Simulation summary

Within GGA-PBE, rutile WO2 (space group P42/mnm) (remark: without LO-TO splitting) is found to have a highest phonon wavenumber at q = 0 (without LO–TO splitting) of 696 cm⁻¹.
InGaSb2 (space group P3m1) (+3% uniaxial deformation along [1-100], cell otherwise fixed) was studied in GGA-PBE (remark: without LO-TO splitting), where its highest phonon wavenumber at q = 0 (without LO–TO splitting) equals 187 cm⁻¹.
A sheet of VSe2 (on the lattice of VS2) was studied in LDA (remark: without LO-TO splitting), where its highest phonon wavenumber at q = 0 (without LO–TO splitting) equals 416 cm⁻¹.
In experiments on GeBi2Te4 (R-3m), the highest zone-centre phonon is 159.8 cm⁻¹ (single crystal, 4 K, Raman scattering). Within PET-MAD-S 1.6 (machine-learned potential), GeBi2Te4 (space group I-4m2) (remark: without LO-TO splitting) is found to have a highest phonon wavenumber at q = 0 (without LO–TO splitting) of 111 cm⁻¹.
Within SevenNet-l3i5 (machine-learned potential), GeSc2Te4 (space group I-4m2) (remark: without LO-TO splitting) is found to have a highest phonon wavenumber at q = 0 (without LO–TO splitting) of 183 cm⁻¹.
Measurements on AlN (F-43m) find a highest zone-centre phonon of 646 cm⁻¹ (film, infrared spectroscopic ellipsometry). Within PET-OMat-S (machine-learned potential), aluminum nitride (-0.8% uniaxial strain parallel to [0001]) (remark: without LO-TO splitting) is found to have a highest phonon wavenumber at q = 0 (without LO–TO splitting) of 714 cm⁻¹.
SiWO4 (space group Cmmm) was studied in GGA-PBEsol (remark: without LO-TO splitting), where its highest phonon wavenumber at q = 0 (without LO–TO splitting) equals 896 cm⁻¹.
Within EAM (force field), Co3Pt (space group Pm-3m) (remark: without LO-TO splitting) is found to have a highest phonon wavenumber at q = 0 (without LO–TO splitting) of 278 cm⁻¹.
In3Ga2AlN6 (space group P3m1) was studied in PET-OMat-S (machine-learned potential) (remark: without LO-TO splitting), where its highest phonon wavenumber at q = 0 (without LO–TO splitting) equals 724 cm⁻¹.
Si2N2O (space group Cmc21) (-1.2% biaxial strain in the (010) plane) was studied in PET-OMAD-S+D3(BJ) (machine-learned potential) (remark: without LO-TO splitting), where its highest phonon wavenumber at q = 0 (without LO–TO splitting) equals 1066 cm⁻¹.
ruthenium (biaxially strained by -3.6% in the (11-20) plane, cell otherwise fixed) was studied in MACE-MPA-0 (machine-learned potential) (remark: without LO-TO splitting), where its highest phonon wavenumber at q = 0 (without LO–TO splitting) equals 307 cm⁻¹.
Ag5CuSn2 (space group Pmm2) was studied in SevenNet-l3i5 (machine-learned potential) (remark: without LO-TO splitting), where its highest phonon wavenumber at q = 0 (without LO–TO splitting) equals 138 cm⁻¹.
InGa4P3Sb2 (space group Cm) was studied in SevenNet-0 (machine-learned potential) (remark: without LO-TO splitting), where its highest phonon wavenumber at q = 0 (without LO–TO splitting) equals 331 cm⁻¹.
Within GGA-PBEsol, a sheet of Sb2SeTe2 (+0.75% biaxial strain in its plane) (remark: without LO-TO splitting) is found to have a highest phonon wavenumber at q = 0 (without LO–TO splitting) of 182 cm⁻¹.
ThAu (space group Cmcm) was studied in MACE-MPA-0 (machine-learned potential) (remark: without LO-TO splitting), where its highest phonon wavenumber at q = 0 (without LO–TO splitting) equals 101 cm⁻¹.
Within revPBE, AgInPCl (space group P3m1) (ε_biax = +1.5% in the (10-10) plane) (remark: without LO-TO splitting) is found to have a highest phonon wavenumber at q = 0 (without LO–TO splitting) of 308 cm⁻¹.
InGaSeTe (space group R3m) (ε_biax = +1.5% in the (0001) plane) was studied in PBE+D3(BJ) (remark: without LO-TO splitting), where its highest phonon wavenumber at q = 0 (without LO–TO splitting) equals 239 cm⁻¹.
Fe3C2Ge (space group P63/mmc) was studied in PET-OMat-S (machine-learned potential) (remark: without LO-TO splitting), where its highest phonon wavenumber at q = 0 (without LO–TO splitting) equals 603 cm⁻¹.
Within RPBE, Sn2GeSi (space group P3m1) (at 4.5 GPa) (remark: without LO-TO splitting) is found to have a highest phonon wavenumber at q = 0 (without LO–TO splitting) of 349 cm⁻¹.
Within Stillinger-Weber (force field), Hg4S3Se (space group P3m1) (remark: without LO-TO splitting) is found to have a highest phonon wavenumber at q = 0 (without LO–TO splitting) of 345 cm⁻¹.
SnGe (space group Fm-3m) was studied in r²SCAN+rVV10 (remark: without LO-TO splitting), where its highest phonon wavenumber at q = 0 (without LO–TO splitting) equals 135 cm⁻¹.
A sheet of tungsten disulfide was studied in GGA-PBE (remark: without LO-TO splitting), where its highest phonon wavenumber at q = 0 (without LO–TO splitting) equals 427 cm⁻¹.
As measured, unstrained TiO2 (rutile, P42/mnm) has a highest zone-centre phonon of 826 cm⁻¹ (B2g, highest Raman-active mode). rutile (titanium dioxide) (ε_biax = +0.5% in the (001) plane) was studied in GFN1-xTB (tight binding) (remark: without LO-TO splitting), where its highest phonon wavenumber at q = 0 (without LO–TO splitting) equals 659 cm⁻¹.
LaCuAl3 (space group I4mm) (at the lattice parameters of LaAuAl3) was studied in SevenNet-0 (machine-learned potential) (remark: without LO-TO splitting), where its highest phonon wavenumber at q = 0 (without LO–TO splitting) equals 267 cm⁻¹.
Pb2NbTiO6 (space group P4mm) was studied in MACE-MPA-0 (machine-learned potential) (remark: without LO-TO splitting), where its highest phonon wavenumber at q = 0 (without LO–TO splitting) equals 602 cm⁻¹.
Within LDA, hexagonal close-packed titanium (remark: without LO-TO splitting) is found to have a highest phonon wavenumber at q = 0 (without LO–TO splitting) of 203 cm⁻¹.
CdRuPSb (space group R3m) was studied in PET-OMAD-S (machine-learned potential) (remark: without LO-TO splitting), where its highest phonon wavenumber at q = 0 (without LO–TO splitting) equals 439 cm⁻¹.
Within SevenNet-l3i5+D3(BJ) (machine-learned potential), LuScO2Br2 (space group P4mm) (ε_biax = -1.2% in the (001) plane) (remark: without LO-TO splitting) is found to have a highest phonon wavenumber at q = 0 (without LO–TO splitting) of 580 cm⁻¹.
In experiments on NaBr (Fm-3m), the highest zone-centre phonon is 135 cm⁻¹ (film, far-infrared transmission). rock-salt NaBr (space group Fm-3m) was studied in GGA-PBEsol (remark: without LO-TO splitting), where its highest phonon wavenumber at q = 0 (without LO–TO splitting) equals 137 cm⁻¹.
ruthenium disulfide (space group Pnnm) was studied in PET-OMat-S (machine-learned potential) (remark: without LO-TO splitting), where its highest phonon wavenumber at q = 0 (without LO–TO splitting) equals 467 cm⁻¹.
VMn2Hf (space group Fm-3m) was studied in GGA-PBEsol (remark: without LO-TO splitting), where its highest phonon wavenumber at q = 0 (without LO–TO splitting) equals 249 cm⁻¹.
CaZn2P2 (space group P-3m1) (ε_biax = -2% in the (0001) plane) was studied in GGA-PBEsol (remark: without LO-TO splitting), where its highest phonon wavenumber at q = 0 (without LO–TO splitting) equals 307 cm⁻¹.